First-principles data

Q: What does r2SCAN+rVV10 give for Mn2GeTaSe6 (P3)?
A: The calculated minimum direct band gap is 0.74 eV.

Task: estimate the DFT-HSE06 result for BaGeO2 (P-1).
Answer: calculated minimum direct band gap 0.50 eV and D_calc 5.43 g/cm³

Task: estimate the r2SCAN+U result for ZrCo3O5 (P21/m).
Answer: calculated minimum direct band gap 2.15 eV

Q: What does DFT-HSE06 give for CoAlB3O8H (Fmm2)?
A: The calculated minimum direct band gap is 4.53 eV.

Task: estimate the DFT-HSE06 result for Ca2CrSiO7·3H2O (R3).
Answer: calculated minimum direct band gap 3.48 eV

Q: What does r2SCAN+rVV10 give for Sc3InSe6 (C2/c)?
A: The calculated minimum direct band gap is 1.51 eV.

Task: estimate the HSE06+D3 result for zinc-blende magnesium telluride.
Answer: calculated minimum direct band gap 3.52 eV and D_calc 3.93 g/cm³
Experiment gives it a band gap of 3.6 eV. Experiment gives MgTe (wurtzite, P63mc) a density of 3.85 g/cm³.

Task: estimate the DFT-HSE06 result for Zn3As2 (trizinc diarsenide) (R-3).
Answer: calculated minimum direct band gap 0.85 eV
When Zn3As2 (I41/acd) is measured, the band gap is 1.0 eV.

Q: What does r2SCAN+U give for BaU2O6 (Pbcn)?
A: The calculated minimum direct band gap is 1.97 eV.

Task: estimate the DFT-HSE06 result for IrNiBaRbO6 (R-3m).
Answer: calculated minimum direct band gap 1.90 eV, D_calc 6.84 g/cm³ and ΔE vs. competing phases 43 meV/atom

Q: What does DFT-HSE06 give for IrHfRb2O6 (Fm-3m)?
A: The calculated minimum direct band gap is 1.01 eV.

Task: estimate the DFT-HSE06 result for Si3O6Br (C2/m).
Answer: calculated minimum direct band gap 2.95 eV and calculated band gap including spin-orbit coupling 2.80 eV

Q: What does DFT-r2SCAN give for Ag2Sr2O3 (C2/m)?
A: The calculated minimum direct band gap is 1.32 eV.

Q: What does r2SCAN+U+rVV10 give for MnBr2 (manganese dibromide) (P-3)?
A: The calculated minimum direct band gap is 3.83 eV.
As measured, MnBr2 (P-3m1) has a band gap of 4.4 eV (film, 1 layer, 1.7 K, scanning tunnelling spectroscopy).

Task: estimate the DFT-HSE06 result for ZrSeS2 (P21/m).
Answer: calculated minimum direct band gap 1.34 eV and calculated band gap including spin-orbit coupling 1.23 eV

Q: What does DFT-r2SCAN give for monoclinic cupric fluoride (P21/c)?
A: The calculated minimum direct band gap is 1.54 eV.

Task: estimate the DFT-HSE06 result for SiB12C2 (Cm).
Answer: calculated minimum direct band gap 1.83 eV

Task: estimate the DFT-HSE06 result for GaAuZr (F-43m).
Answer: calculated minimum direct band gap 1.01 eV

Q: What does SCAN give for zinc-blende cuprous chloride?
A: The calculated minimum direct band gap is 0.91 eV.
In the lab, CuCl (F-43m) shows a band gap of 3.4 eV (0 K).

Q: What does DFT-r2SCAN give for ZnSr5Sb4 (R3) (non-spin-polarized)?
A: The calculated minimum direct band gap is 0.53 eV.

Q: What does DFT-HSE06 give for ordered Cd0.4Zn0.6Se (I-4m2)?
A: The calculated minimum direct band gap is 1.88 eV.

Task: estimate the DFT-HSE06 result for KNO (Imm2).
Answer: calculated minimum direct band gap 1.44 eV

Q: What does DFT-r2SCAN give for Fe3N3H2 (P1)?
A: The calculated minimum direct band gap is 0.43 eV.

Q: What does DFT-HSE06 give for pyrope (Al2Mg3Si3O12)?
A: The calculated minimum direct band gap is 7.11 eV.
Experiment gives Al2Mg3Si3O12 (Ia-3d) a band gap of 8.7 eV (pyrope, 300 K, normal-incidence specular reflectance).